First-principles data

Formula; Space group; Theory; Result; measured
BaMnO3; P63mc; PBE+U; μ_spin(Mn) 2.65 μB; BaMnO3 (P63/mmc): ordered moment = 1.31 μB (for Mn, 1.7 K, neutron powder diffraction)
La3LuSe6; Pnnm; PBE+D3; mean atomic volume 26 Å³ per atom; volume = 26.68 Å³/atom (193 K, diffraction)
HgF2; Fm-3m; vdW-DF-cx; a-axis length 5.563 Å; a = 5.55 Å (fluorite type (C1))
sodium manganese trifluoride; No. 62; optB86b-vdW; "C33 90.5 GPa; C44 20.6 GPa; C66 26.5 GPa"; -
hexagonal close-packed yttrium; -; vdW-DF2; "a-axis length 3.683 Å; unit cell dimension c 5.728 Å"; a = 3.651, c = 5.747 Å (α, hcp, 298 K, X-ray powder diffraction)
witherite (barium carbonate); -; BLYP; mean atomic volume 16 Å³ per atom; volume = 15.22 Å³/atom (diffraction)
hexagonal niobium disilicide; -; PET-MAD (a learned potential that was trained on r2SCAN), at its own relaxed structure and not DFT's; mean atomic volume 14 Å³ per atom; volume = 14.60 Å³/atom (diffraction)
orthorhombic gadolinium manganite; -; r2SCAN+U; "longitudinal sound speed cl 5.98 km s⁻¹; S-wave velocity VS 3.19 km s⁻¹; Debye characteristic temperature 465 K"; Debye temperature = 474 K (orthorhombic, 300 K)